At the PBE level, ZnIn2SnO6 [P-6m2] (at p = 3 GPa) shows a lattice parameter along the a axis of 3.531 Å, a unit cell dimension c of 11.93 Å, a mass density of 6.570 g/cm3, a nearest-neighbor distance averaged over all atoms of 2.049 Å, a min. Sn–1NN distance of 1.981 Å and a longest Sn bond length in the first coordination shell of 2.039 Å.

At the PBE level, VMnNiSi [F-43m] (at 16 GPa) shows a lattice parameter along the a axis of 5.573 Å, a mass density of 7.393 g/cm3 and a nearest-neighbor distance averaged over all atoms of 2.413 Å.

According to r²SCAN+D3(BJ), SrPbBr4 [P4/nmm] (at 4 GPa) has a lattice parameter along the a axis of 5.464 Å, a unit cell dimension c of 11.13 Å, a mass density of 6.139 g/cm3, a nearest-neighbor distance averaged over all atoms of 2.959 Å, a min. Pb–1NN distance of 2.836 Å and a longest Pb bond length in the first coordination shell of 2.916 Å.

According to PBE, skutterudite iron triantimonide (uniaxial strain ε = -2.4% along [111]) has a lattice parameter along the a axis of 9.157 Å, a mass density of 7.290 g/cm3, a nearest-neighbor distance averaged over all atoms of 2.540 Å, a min. Sb–1NN distance of 2.536 Å, a longest Sb bond length in the first coordination shell of 2.557 Å and an average transverse strain of 0.768 %. In experiments on unstrained FeSb3 (skutterudite, Im-3), a = 9.212 Å.

According to PBEsol, Rb2CaHfSe4 [C2/m] (uniaxial strain ε = +3.6% along [100]) has a lattice parameter along the a axis of 16.34 Å, a unit-cell parameter b of 4.003 Å, a unit cell dimension c of 7.181 Å, a mass density of 5.074 g/cm3, a nearest-neighbor distance averaged over all atoms of 2.885 Å and a min. Rb–1NN distance of 3.366 Å.

At the PBEsol level, Mn2GaB [Pmn21] shows a lattice parameter along the a axis of 2.849 Å, a unit-cell parameter b of 6.452 Å, a unit cell dimension c of 4.750 Å, a mass density of 7.242 g/cm3 and a nearest-neighbor distance averaged over all atoms of 2.108 Å.

At the PBE+D3(BJ) level, tantalum diselenide (TaSe2) [P63/mmc] shows a lattice parameter along the a axis of 3.423 Å, a unit cell dimension c of 12.69 Å, a mass density of 8.736 g/cm3, a nearest-neighbor distance averaged over all atoms of 2.595 Å, a min. Se–1NN distance of 2.595 Å and a longest Se bond length in the first coordination shell of 2.595 Å. Measurements on it find a = 3.436 Å (powder XRD) and a density of 8.669 g/cm³ (2H).

According to r2SCAN, CuInNF [P3m1] has a lattice parameter along the a axis of 3.578 Å, a unit cell dimension c of 5.504 Å, a mass density of 5.752 g/cm3 and a nearest-neighbor distance averaged over all atoms of 2.021 Å.

At the PBEsol level, Y2Sc2AlN5 [Cm] (uniaxial strain ε = -1.2% along [100]) shows a lattice parameter along the a axis of 10.00 Å, a unit-cell parameter b of 4.629 Å, a unit cell dimension c of 7.135 Å, a mass density of 5.036 g/cm3, a nearest-neighbor distance averaged over all atoms of 2.139 Å and a min. Al–1NN distance of 2.003 Å.

At the r2SCAN level, ordered Ge0.125Si0.875C [R3m] shows a lattice parameter along the a axis of 3.097 Å, a unit cell dimension c of 60.82 Å, a mass density of 3.602 g/cm3, a nearest-neighbor distance averaged over all atoms of 1.890 Å, a min. Si–1NN distance of 1.881 Å and a longest Si bond length in the first coordination shell of 1.896 Å.

At the PBE level, ordered W0.6Mo0.4 [Fmmm] shows a lattice parameter along the a axis of 3.175 Å, a unit-cell parameter b of 4.495 Å, a unit cell dimension c of 22.46 Å, a mass density of 15.40 g/cm3 and a nearest-neighbor distance averaged over all atoms of 2.745 Å.

According to PBE+D3(BJ), NbMoSe3S [P3m1] (under biaxial strain of +1.5% in the (0001) plane) has a lattice parameter along the a axis of 3.372 Å, a unit cell dimension c of 12.35 Å, a mass density of 6.249 g/cm3, a nearest-neighbor distance averaged over all atoms of 2.528 Å, a min. S–1NN distance of 2.465 Å and a longest S bond length in the first coordination shell of 2.465 Å.

According to PBE+D3(BJ), TiMoS4 [P-6m2] (at p = 4 GPa) has a lattice parameter along the a axis of 3.180 Å, a unit cell dimension c of 11.38 Å, a mass density of 4.533 g/cm3, a nearest-neighbor distance averaged over all atoms of 2.392 Å, a min. Ti–1NN distance of 2.386 Å and a longest Ti bond length in the first coordination shell of 2.386 Å.

At the r2SCAN level, D023 hafnium trialuminide [I4/mmm] shows a lattice parameter along the a axis of 3.973 Å, a unit cell dimension c of 17.05 Å, a mass density of 6.401 g/cm3, a nearest-neighbor distance averaged over all atoms of 2.810 Å, a min. Hf–1NN distance of 2.811 Å and a longest Hf bond length in the first coordination shell of 2.983 Å. As measured, it has a = 3.98 Å (ZrAl3 type (DO23), slightly Al-rich) and a density of 6.31 g/cm³ (X-ray).

At the PBEsol level, CsKHCl [P4mm] (uniaxial strain ε = +2.4% along [001]) shows a lattice parameter along the a axis of 4.344 Å, a unit cell dimension c of 7.074 Å, a mass density of 2.593 g/cm3, a nearest-neighbor distance averaged over all atoms of 2.879 Å, a min. H–1NN distance of 2.651 Å and a longest H bond length in the first coordination shell of 2.651 Å.

At the PBE level, LiFeC2O6 [R32] (-1.5% uniaxial strain along [0001]) shows a lattice parameter along the a axis of 4.640 Å, a unit cell dimension c of 16.00 Å, a mass density of 3.054 g/cm3, a nearest-neighbor distance averaged over all atoms of 1.467 Å, a min. C–1NN distance of 1.296 Å and a longest C bond length in the first coordination shell of 1.296 Å.

According to PBE, ordered Cs0.75Rb0.25Cl [Cmmm] (uniaxial strain ε = -1% along [010]) has a lattice parameter along the a axis of 8.314 Å, a unit-cell parameter b of 16.43 Å, a unit cell dimension c of 4.153 Å, a mass density of 3.665 g/cm3, a nearest-neighbor distance averaged over all atoms of 3.549 Å and a min. Cl–1NN distance of 3.529 Å.

At the PBE level, rhombohedral bismuth (at p = 3 GPa) shows a lattice parameter along the a axis of 4.519 Å, a unit cell dimension c of 11.52 Å, a mass density of 10.22 g/cm3, a nearest-neighbor distance averaged over all atoms of 3.084 Å, a min. Bi–1NN distance of 3.084 Å and a longest Bi bond length in the first coordination shell of 3.084 Å. Experiment gives Bi (rhombohedral, R-3m) at ambient pressure a = 4.55, c = 11.862 Å and a density of 9803 kg/m³.

At the PBEsol level, InSbNi2O6 [R3] (under biaxial strain of +1% in the (0001) plane) shows a lattice parameter along the a axis of 5.255 Å, a unit cell dimension c of 13.81 Å, a mass density of 6.785 g/cm3, a nearest-neighbor distance averaged over all atoms of 2.027 Å, a min. O–1NN distance of 2.008 Å and a longest O bond length in the first coordination shell of 2.276 Å. As measured, unstrained InSbNi2O6 (trigonal corundum-related Ni3TeO6 type, R3) has a = 5.217, c = 14.017 Å (295 K, hexagonal setting, X-ray powder diffraction).

At the PBE+D3(BJ) level, Cd2GeZnSe4 [Amm2] (at p = 6 GPa) shows a lattice parameter along the a axis of 5.429 Å, a unit-cell parameter b of 7.671 Å, a unit cell dimension c of 7.672 Å, a mass density of 7.056 g/cm3, a nearest-neighbor distance averaged over all atoms of 2.709 Å and an average Se-site bond length (first coordination sphere) of 2.712 Å.

According to PBEsol, BaMnPAs [I4/mmm] (under biaxial strain of +1.6% in the (110) plane) has a lattice parameter along the a axis of 3.934 Å, a unit cell dimension c of 23.46 Å, a mass density of 5.456 g/cm3, a nearest-neighbor distance averaged over all atoms of 2.694 Å, a min. Ba–1NN distance of 3.330 Å and a longest Ba bond length in the first coordination shell of 3.934 Å.

According to r2SCAN, Ga4Br7 [R-3m] (under biaxial strain of +1.5% in the (0001) plane) has a lattice parameter along the a axis of 7.473 Å, a unit cell dimension c of 44.79 Å, a mass density of 3.855 g/cm3, a nearest-neighbor distance averaged over all atoms of 2.571 Å, a min. Br–1NN distance of 2.328 Å and a longest Br bond length in the first coordination shell of 2.554 Å.

According to PBE, InSb [Pmmn] (-1.5% uniaxial strain along [100]) has a lattice parameter along the a axis of 5.540 Å, a unit-cell parameter b of 6.141 Å, a unit cell dimension c of 3.311 Å, a mass density of 6.974 g/cm3, a nearest-neighbor distance averaged over all atoms of 3.071 Å and a min. Sb–1NN distance of 3.071 Å. In the lab, unstrained InSb (sphalerite, F-43m) shows a density of 5.82 g/cm³.

At the PBE level, a nanosheet of SnPt3S2Se6 (+1.6% uniaxial strain along the shortest lattice vector) shows a lattice parameter along the a axis of 3.788 Å, a unit-cell parameter b of 12.83 Å, a nearest-neighbor distance averaged over all atoms of 2.492 Å, an out-of-plane distance between the outermost atoms of 3.092 Å, a min. Se–1NN distance of 2.524 Å and a longest Se bond length in the first coordination shell of 2.731 Å.

At the r2SCAN level, In2GaAlSb4 [P-4m2] (uniaxial strain ε = +1% along [001]) shows a lattice parameter along the a axis of 4.478 Å, a unit cell dimension c of 12.85 Å, a mass density of 5.241 g/cm3, a nearest-neighbor distance averaged over all atoms of 2.725 Å, a min. Ga–1NN distance of 2.692 Å and a longest Ga bond length in the first coordination shell of 2.692 Å.

According to rev-vdW-DF2, CdI2-type FeBr2 [P-3m1] (+2% uniaxial strain along [11-20]) has a lattice parameter along the a axis of 3.679 Å, a unit cell dimension c of 6.182 Å, a mass density of 4.883 g/cm3, a nearest-neighbor distance averaged over all atoms of 2.593 Å, a min. Fe–1NN distance of 2.593 Å and a longest Fe bond length in the first coordination shell of 2.617 Å. Measurements on unstrained FeBr2 (P-3m1) find a density of 4.636 g/cm³ (298 K). Measurements on unstrained FeBr2 (hexagonal, P-3m1) find a = 3.74, c = 6.171 Å.

At the PBE level, Hf2FeCo3 [P63/mmc] shows a lattice parameter along the a axis of 4.937 Å and a unit cell dimension c of 7.781 Å.

At the PBE level, Sr2BiTaO6 [P4/mmm] (at p = 6 GPa) shows a lattice parameter along the a axis of 4.213 Å, a unit cell dimension c of 8.422 Å, a mass density of 7.345 g/cm3, a nearest-neighbor distance averaged over all atoms of 2.222 Å, a min. Bi–1NN distance of 2.106 Å and a longest Bi bond length in the first coordination shell of 2.291 Å.

According to PBE, Sn2GeSiO8 [Cmm2] (under biaxial strain of -1.5% in the (010) plane) has a lattice parameter along the a axis of 6.388 Å, a unit-cell parameter b of 6.537 Å, a unit cell dimension c of 5.969 Å, a mass density of 6.211 g/cm3, a nearest-neighbor distance averaged over all atoms of 1.876 Å and a min. Ge–1NN distance of 1.901 Å.

According to PBE, yttrium tantalate (YTaO4) [I-4m2] has a lattice parameter along the a axis of 4.017 Å, a unit cell dimension c of 11.15 Å, a mass density of 6.162 g/cm3 and a nearest-neighbor distance averaged over all atoms of 2.028 Å. In the lab, YTaO4 (phase not stated) shows a density of 7.5 g/cm³ (Nb-activated phosphor).

At the PBE+D3(BJ) level, SiGeN2F2 [Cmmm] (at 6 GPa) shows a lattice parameter along the a axis of 5.793 Å, a unit-cell parameter b of 7.076 Å, a unit cell dimension c of 2.834 Å, a mass density of 4.767 g/cm3, a nearest-neighbor distance averaged over all atoms of 1.865 Å and a longest N bond length in the first coordination shell of 1.809 Å.

According to PBEsol, AgCuAl2 [P4mm] has a lattice parameter along the a axis of 2.800 Å, a unit cell dimension c of 7.577 Å, a mass density of 6.298 g/cm3, a nearest-neighbor distance averaged over all atoms of 2.663 Å, a min. Ag–1NN distance of 2.752 Å and a longest Ag bond length in the first coordination shell of 2.808 Å.